Simulation summary

| compound | space group | system | functional | remark | highest Γ-point phonon frequency [cm-1] | expt. |
|---|---|---|---|---|---|---|
| ilmenite-type LiNbO3 | R-3 | +3% shear strain between [1-100] and [11-20] | r2SCAN | without LO-TO splitting | 790 | unstrained LiNbO3 (R-3): highest zone-centre phonon 738 cm⁻¹ (powder, Raman scattering) |
| YAgS2 | P2/m, no. 10 | - | r2SCAN | without LO-TO splitting | 318 | - |
| ZrSnPtSe6 | Cm, no. 8 | - | rVV10 | without LO-TO splitting | 251 | - |
| Tl3InP2Sb2 | C2 | - | HSE06 | without LO-TO splitting | 302 | - |
| Zn2SiO4-V | Imma, no. 74 | - | r2SCAN | without LO-TO splitting | 916 | - |
| In4Ga3AlAs8 | P-4m2, no. 115 | - | PET-OMat-S (machine-learned potential) | without LO-TO splitting | 343 | - |
| HgZn4Te5 | R3m, no. 160 | under 1.5 GPa pressure | PET-OMat-S (machine-learned potential) | without LO-TO splitting | 193 | - |
| Al3NP2 | P3m1, no. 156 | - | optB88-vdW | without LO-TO splitting | 654 | - |
| Mo3IrAgAl3 | P3m1, no. 156 | - | PET-OMAD-S (machine-learned potential) | without LO-TO splitting | 352 | - |
| SnVAsO6 | P312 | - | HSE06 | not the ground state; without LO-TO splitting | 752 | - |
| SrF2 | Pnma, no. 62 | - | r2SCAN | without LO-TO splitting | 377 | SrF2 (fluorite, Fm-3m): highest zone-centre phonon 383 cm⁻¹ (300 K) |
| Cd3Zn3SeTe5 | P3m1, no. 156 | - | r2SCAN | without LO-TO splitting | 218 | - |
| B2NP | P3m1 | - | MACE-MPA-0 (machine-learned potential) | without LO-TO splitting | 731 | - |
| Hf3Zr | Pm-3m | - | SOGGA | without LO-TO splitting | 156 | - |
| Al3BN2P2 | Cm, no. 8 | at the lattice parameters of Al3BN2As2 | PET-OMat-S (machine-learned potential) | without LO-TO splitting | 710 | - |
| BaCu2Al | R-3m, no. 166 | - | r2SCAN | without LO-TO splitting | 313 | - |